* orthorhombic Al3Pt3ZrHf2 (space group Amm2): rMGGAC (remark: doubtful: the cells may differ in a second way, such as a distortion that only some of them made, so their differences needn't come from the stated change) average DOS within approximately ±0.4 eV of the Fermi level 0.551 states/eV per atom
* CdI2-type SnSe2, Mg incorporated on the Sn sublattice, substituted fraction x = 1/9: HSE calculated largest gap near EF 0.787 eV, calculated E_gap (HOMO-LUMO) 0.000 eV [observed: undoped SnSe2 (1T layered hexagonal (trigonal), P-3m1): band gap 1.0 eV (optical absorption)]
* tetragonal Ti2LaKO6 (space group P4/mmm), N incorporated on the O sublattice (site 2 of 3), 16.7% N doping: r²SCAN total spin magnetic moment of the cell 1 Bohr magnetons
* BaRhPdBi2 (space group P-1): GGA-PBEsol average DOS within approximately ±0.4 eV of the Fermi level 0.594 states/eV per atom